Computed values

* LiTmO2 in #62: r2SCAN meta-GGA (remark: without LO-TO splitting) top zone-centre optical mode 697 cm⁻¹
* Pb5Po3Se2 in #166: r²SCAN+rVV10 (remark: without LO-TO splitting) top zone-centre optical mode 137 cm⁻¹
* Na2O2 in #136: r²SCAN+rVV10 (remark: without LO-TO splitting) top zone-centre optical mode 903 cm⁻¹; vs expt.: Na2O2 (P-62m): highest zone-centre phonon 793 cm⁻¹ (powder, Raman spectroscopy)
* Rb3TlF6 in #14: r2SCAN meta-GGA (remark: without LO-TO splitting) top zone-centre optical mode 449 cm⁻¹
* Ga6Ge2SiS3 in #122: r2SCAN meta-GGA (remark: without LO-TO splitting) top zone-centre optical mode 401 cm⁻¹
* Li5NBr2 in #71: r2SCAN meta-GGA (remark: without LO-TO splitting) top zone-centre optical mode 652 cm⁻¹
* CeNBr in #129: r²SCAN+rVV10 (remark: without LO-TO splitting) top zone-centre optical mode 557 cm⁻¹
* Ca7Mg5Te4O24 in #146: r2SCAN meta-GGA (remark: without LO-TO splitting) top zone-centre optical mode 770 cm⁻¹